First-principles data

DFT-LDA run on cubic Li4H3I (#221) finished: arithmetic mean of the Voigt and Reuss shear moduli = 20.86 GPa, Young's modulus (Voigt–Reuss–Hill average) = 50.28 GPa, maximum phonon frequency at Γ (simulation cell) = 621.9 cm-1, polycrystalline Poisson's ratio ν (Hill average) = 0.205, longitudinal wave velocity of the polycrystalline aggregate = 5.053 km s⁻¹, transverse wave speed cT in a polycrystalline solid = 3.076 km s⁻¹
PET-OMAD-S (machine-learned potential) run on rock-salt BaS (Fm-3m) finished: arithmetic mean of the Voigt and Reuss shear moduli = 23.84 GPa, Young's modulus (Voigt–Reuss–Hill average) = 60.74 GPa, elastic stiffness c11 = 100.2 GPa, elastic stiffness c12 = 17.11 GPa, elastic stiffness c44 = 16.15 GPa, maximum phonon frequency at Γ (simulation cell) = 169.5 cm-1
GGA-PBEsol run on cubic NaH (sodium hydride) (#225) finished: arithmetic mean of the Voigt and Reuss shear moduli = 20.44 GPa, Young's modulus (Voigt–Reuss–Hill average) = 47.81 GPa, elastic stiffness c11 = 47.80 GPa, elastic stiffness c12 = 12.30 GPa, elastic stiffness c44 = 22.45 GPa
PET-OMAD-S (machine-learned potential) run on cubic Cu4BrCl3 (#215) finished: arithmetic mean of the Voigt and Reuss shear moduli = 10.42 GPa, Young's modulus (Voigt–Reuss–Hill average) = 29.56 GPa, maximum phonon frequency at Γ (simulation cell) = 250.0 cm-1, energy of mixing ΔE_mix (reference states: CuBr and CuCl, both in space group F-43m) = 1.790 meV atom⁻¹, polycrystalline Poisson's ratio ν (Hill average) = 0.419, longitudinal wave velocity of the polycrystalline aggregate = 3.963 km s⁻¹
PET-OMAD-S (machine-learned potential) run on rhombohedral AlBNAs (#160) finished: arithmetic mean of the Voigt and Reuss shear moduli = 88.27 GPa, Young's modulus (Voigt–Reuss–Hill average) = 220.6 GPa, elastic stiffness c11 = 298.0 GPa, elastic stiffness c12 = 80.59 GPa, elastic stiffness c13 = 64.93 GPa, elastic stiffness c33 = 303.4 GPa
PET-OMAD-S (machine-learned potential) run on tetragonal IrAl2 (#123) finished: arithmetic mean of the Voigt and Reuss shear moduli = 75.86 GPa, Young's modulus (Voigt–Reuss–Hill average) = 194.7 GPa, maximum phonon frequency at Γ (simulation cell) = 389.1 cm-1, polycrystalline Poisson's ratio ν (Hill average) = 0.283, longitudinal wave velocity of the polycrystalline aggregate = 5.571 km s⁻¹, transverse wave speed cT in a polycrystalline solid = 3.064 km s⁻¹
PET-OMAD-S (machine-learned potential) run on antifluorite dicalcium silicide finished: arithmetic mean of the Voigt and Reuss shear moduli = 23.05 GPa, Young's modulus (Voigt–Reuss–Hill average) = 58.42 GPa, elastic stiffness c11 = 82.79 GPa, elastic stiffness c12 = 21.41 GPa, elastic stiffness c44 = 19.01 GPa, polycrystalline Poisson's ratio ν (Hill average) = 0.267
GGA-PBEsol run on antifluorite rubidium telluride finished: arithmetic mean of the Voigt and Reuss shear moduli = 5.68 GPa, Young's modulus (Voigt–Reuss–Hill average) = 14.85 GPa, elastic stiffness c11 = 21.09 GPa, elastic stiffness c12 = 8.62 GPa, elastic stiffness c44 = 5.34 GPa, maximum phonon frequency at Γ (simulation cell) = 88.18 cm-1
MACE-MPA-0 (machine-learned potential) run on NiAs-type nickel(II) telluride (#194) finished: arithmetic mean of the Voigt and Reuss shear moduli = 35.33 GPa, Young's modulus (Voigt–Reuss–Hill average) = 94.08 GPa, elastic stiffness c11 = 145.7 GPa, elastic stiffness c12 = 79.51 GPa, elastic stiffness c13 = 62.78 GPa, elastic stiffness c33 = 137.8 GPa
PET-OMAD-S (machine-learned potential) run on hcp rhenium finished: arithmetic mean of the Voigt and Reuss shear moduli = 131.1 GPa, Young's modulus (Voigt–Reuss–Hill average) = 347.5 GPa, elastic stiffness c11 = 509.0 GPa, elastic stiffness c12 = 254.5 GPa, elastic stiffness c13 = 237.8 GPa, elastic stiffness c33 = 502.5 GPa; vs expt.: shear modulus = 178 GPa (hexagonal), Young's modulus = 460 GPa (hcp, 293 K), C11 = 618.2 GPa (hexagonal, single crystal, 298 K), C12 = 277 GPa (hexagonal, single crystal, 293 K, ultrasonic), C13 = 206 GPa (single crystal, 298 K), C33 = 683.5 GPa (hexagonal, single crystal, 298 K)
PET-OMAD-S (machine-learned potential) run on tetragonal AlGaIn2N4 (#111) finished: arithmetic mean of the Voigt and Reuss shear moduli = 75.69 GPa, Young's modulus (Voigt–Reuss–Hill average) = 195.8 GPa, elastic stiffness c11 = 215.4 GPa, elastic stiffness c12 = 129.5 GPa, elastic stiffness c13 = 126.0 GPa, elastic stiffness c33 = 228.6 GPa
MACE-MPA-0 (machine-learned potential) run on rhombohedral AlInO3 (#160) finished: arithmetic mean of the Voigt and Reuss shear moduli = 83.66 GPa, Young's modulus (Voigt–Reuss–Hill average) = 217.1 GPa, elastic stiffness c11 = 273.9 GPa, elastic stiffness c12 = 142.8 GPa, elastic stiffness c13 = 116.7 GPa, elastic stiffness c33 = 305.5 GPa
GGA-PBEsol run on rhombohedral NaInO2 (sodium indate) (#166), +1.2% (0001) biaxial strain finished: arithmetic mean of the Voigt and Reuss shear moduli = 56.27 GPa, Young's modulus (Voigt–Reuss–Hill average) = 140.3 GPa, elastic stiffness c11 = 208.7 GPa, elastic stiffness c12 = 68.56 GPa, elastic stiffness c13 = 41.24 GPa
PET-MAD-S 1.6 (machine-learned potential) run on L10 ZnPt finished: arithmetic mean of the Voigt and Reuss shear moduli = 64.94 GPa, Young's modulus (Voigt–Reuss–Hill average) = 173.8 GPa, elastic stiffness c11 = 292.9 GPa, elastic stiffness c12 = 103.3 GPa, elastic stiffness c13 = 161.6 GPa, elastic stiffness c33 = 188.8 GPa
PET-OMAD-S (machine-learned potential) run on rock salt niobium carbide (#225) finished: arithmetic mean of the Voigt and Reuss shear moduli = 133.9 GPa, Young's modulus (Voigt–Reuss–Hill average) = 343.7 GPa, elastic stiffness c11 = 535.1 GPa, elastic stiffness c12 = 129.5 GPa, elastic stiffness c44 = 100.8 GPa, maximum phonon frequency at Γ (simulation cell) = 569.3 cm-1; vs expt.: shear modulus = 188 GPa (B1, 300 K), Young's modulus = 429 GPa (polycrystal, 300 K, nanoindentation), C11 = 620 GPa (rock salt, single crystal), C12 = 200 GPa (rock salt, single crystal), C44 = 150 GPa (rock salt, single crystal)
GGA-PBEsol run on 3R-CuLaO2 finished: arithmetic mean of the Voigt and Reuss shear moduli = 26.64 GPa, Young's modulus (Voigt–Reuss–Hill average) = 74.03 GPa, elastic stiffness c11 = 166.2 GPa, elastic stiffness c12 = 72.10 GPa, elastic stiffness c13 = 81.67 GPa
PET-OMat-S+D3(BJ) (machine-learned potential) run on Ga2AlP2Sb (Cm) finished: arithmetic mean of the Voigt and Reuss shear moduli = 40.36 GPa, Young's modulus (Voigt–Reuss–Hill average) = 101.6 GPa, polycrystalline Poisson's ratio ν (Hill average) = 0.259, HV (empirical estimate) = 6.095 GPa, longitudinal wave velocity of the polycrystalline aggregate = 5.391 km s⁻¹, transverse wave speed cT in a polycrystalline solid = 3.076 km s⁻¹
PET-OMAD-S (machine-learned potential) run on dhcp lanthanum (remark: doubtful: it relaxed to a cell whose proportions differ from the given one's by over 8%) finished: arithmetic mean of the Voigt and Reuss shear moduli = 2.71 GPa, Young's modulus (Voigt–Reuss–Hill average) = 7.87 GPa, elastic stiffness c11 = 34.09 GPa, elastic stiffness c12 = 30.69 GPa, elastic stiffness c13 = 22.70 GPa, elastic stiffness c33 = 39.06 GPa; vs expt.: shear modulus = 15.2 GPa (polycrystal, 298 K), Young's modulus = 39 GPa (polycrystal, 298 K, as-cast ingot with voids and Si impurity, tensile test)
GGA-PBEsol run on wurtzite SiGe, +2.4% (0001) biaxial strain finished: arithmetic mean of the Voigt and Reuss shear moduli = 52.66 GPa, Young's modulus (Voigt–Reuss–Hill average) = 125.2 GPa, elastic stiffness c11 = 140.0 GPa, elastic stiffness c12 = 30.20 GPa, elastic stiffness c13 = 22.95 GPa, elastic stiffness c33 = 173.4 GPa
GGA-PBEsol run on alpha-cesium chloride finished: arithmetic mean of the Voigt and Reuss shear moduli = 10.91 GPa, Young's modulus (Voigt–Reuss–Hill average) = 27.40 GPa, elastic stiffness c11 = 37.77 GPa, elastic stiffness c12 = 9.13 GPa, elastic stiffness c44 = 9.09 GPa, polycrystalline Poisson's ratio ν (Hill average) = 0.255; vs expt.: shear modulus = 10 GPa (cubic, 293 K, polycrystal average from single-crystal data), Young's modulus = 25 GPa, C11 = 36.4 GPa (single crystal, 293 K, ultrasonic), C12 = 8.82 GPa (CsCl type, single crystal, 298 K), C44 = 8.07 GPa, Poisson's ratio = 0.264 (isotropic value compiled from measured elastic data)
GGA-PBEsol run on cubic InN (indium nitride) (#216) finished: arithmetic mean of the Voigt and Reuss shear moduli = 52.77 GPa, Young's modulus (Voigt–Reuss–Hill average) = 140.1 GPa, elastic stiffness c11 = 172.3 GPa, elastic stiffness c12 = 116.2 GPa, elastic stiffness c44 = 80.46 GPa, maximum phonon frequency at Γ (simulation cell) = 560.5 cm-1
PET-OMAD-S (machine-learned potential) run on AuCu2 (Fd-3m) finished: arithmetic mean of the Voigt and Reuss shear moduli = 42.64 GPa, Young's modulus (Voigt–Reuss–Hill average) = 117.5 GPa, elastic stiffness c11 = 199.8 GPa, elastic stiffness c12 = 140.1 GPa, elastic stiffness c44 = 54.17 GPa, polycrystalline Poisson's ratio ν (Hill average) = 0.378
PET-OMAD-S (machine-learned potential) run on zinc blende ZnO, under 6 GPa pressure finished: arithmetic mean of the Voigt and Reuss shear moduli = 33.07 GPa, Young's modulus (Voigt–Reuss–Hill average) = 93.13 GPa, elastic stiffness c11 = 190.2 GPa, elastic stiffness c12 = 158.2 GPa, elastic stiffness c44 = 53.57 GPa, polycrystalline Poisson's ratio ν (Hill average) = 0.408; vs expt.: ZnO (P63mc) at ambient pressure: shear modulus = 44.2 GPa, Poisson's ratio = 0.358 (single crystal); ZnO (wurtzite, P63mc) at ambient pressure: Young's modulus = 126 GPa (Voigt average from measured single-crystal stiffnesses)
PET-OMat-S (machine-learned potential) run on trigonal RuCuAg (#156) finished: arithmetic mean of the Voigt and Reuss shear moduli = 59.91 GPa, Young's modulus (Voigt–Reuss–Hill average) = 160.0 GPa, elastic stiffness c11 = 290.3 GPa, elastic stiffness c12 = 139.2 GPa, elastic stiffness c13 = 93.73 GPa, elastic stiffness c33 = 241.9 GPa
DFT-LDA run on rhombohedral GaTlPAs (#160) finished: arithmetic mean of the Voigt and Reuss shear moduli = 34.28 GPa, Young's modulus (Voigt–Reuss–Hill average) = 87.91 GPa, elastic stiffness c11 = 119.0 GPa, elastic stiffness c12 = 44.67 GPa, elastic stiffness c13 = 37.04 GPa, elastic stiffness c33 = 130.2 GPa
EAM (force field) run on tetragonal Al3Co (#123) finished: arithmetic mean of the Voigt and Reuss shear moduli = 37.81 GPa, Young's modulus (Voigt–Reuss–Hill average) = 99.07 GPa, elastic stiffness c11 = 152.0 GPa, elastic stiffness c12 = 53.92 GPa, elastic stiffness c13 = 69.53 GPa, elastic stiffness c33 = 101.8 GPa
GGA-PBEsol run on rhombohedral GaInN2 (#166) finished: arithmetic mean of the Voigt and Reuss shear moduli = 91.38 GPa, Young's modulus (Voigt–Reuss–Hill average) = 237.8 GPa, elastic stiffness c11 = 328.6 GPa, elastic stiffness c12 = 168.9 GPa, elastic stiffness c13 = 96.74 GPa
GGA-PBEsol run on cubic ZnTe (zinc telluride) (#216) finished: arithmetic mean of the Voigt and Reuss shear moduli = 24.17 GPa, Young's modulus (Voigt–Reuss–Hill average) = 62.78 GPa, elastic stiffness c11 = 72.90 GPa, elastic stiffness c12 = 41.44 GPa, elastic stiffness c44 = 32.24 GPa, maximum phonon frequency at Γ (simulation cell) = 185.4 cm-1; vs expt.: shear modulus = 23.5 GPa, Young's modulus = 64 GPa (zincblende, isotropic polycrystal average), C11 = 71.3 GPa (cubic), C12 = 40.7 GPa (cubic), C44 = 31.2 GPa (300 K)
PET-OMAD-S (machine-learned potential) run on half-Heusler zirconium nickel tin finished: arithmetic mean of the Voigt and Reuss shear moduli = 69.67 GPa, Young's modulus (Voigt–Reuss–Hill average) = 176.3 GPa, elastic stiffness c11 = 238.1 GPa, elastic stiffness c12 = 69.01 GPa, elastic stiffness c44 = 61.20 GPa, polycrystalline Poisson's ratio ν (Hill average) = 0.266; vs expt.: shear modulus = 85 GPa (half-Heusler, isotropic polycrystal, printed as c44, RUS), Young's modulus = 187.7 GPa (half-Heusler, polycrystal, hot-pressed, RUS), Poisson's ratio = 0.262 (half-Heusler, polycrystal, PECS sintered)
PET-OMat-S (machine-learned potential) run on Li4SeS (R-3m), 1 + 1 superlattice finished: arithmetic mean of the Voigt and Reuss shear moduli = 27.43 GPa, Young's modulus (Voigt–Reuss–Hill average) = 66.29 GPa, polycrystalline Poisson's ratio ν (Hill average) = 0.208, longitudinal wave velocity of the polycrystalline aggregate = 5.685 km s⁻¹, transverse wave speed cT in a polycrystalline solid = 3.451 km s⁻¹, Debye temperature from elastic constants = 444.4 K
PET-OMat-S (machine-learned potential) run on tetragonal PtRuTiSi2 (#119) finished: arithmetic mean of the Voigt and Reuss shear moduli = 63.85 GPa, Young's modulus (Voigt–Reuss–Hill average) = 171.5 GPa, elastic stiffness c11 = 263.9 GPa, elastic stiffness c12 = 153.7 GPa, elastic stiffness c13 = 120.9 GPa, elastic stiffness c33 = 318.4 GPa
GGA-PBEsol run on zircon lutetium orthovanadate finished: arithmetic mean of the Voigt and Reuss shear moduli = 54.86 GPa, Young's modulus (Voigt–Reuss–Hill average) = 146.4 GPa, elastic stiffness c11 = 268.2 GPa, elastic stiffness c12 = 55.82 GPa, elastic stiffness c13 = 92.88 GPa, elastic stiffness c33 = 317.5 GPa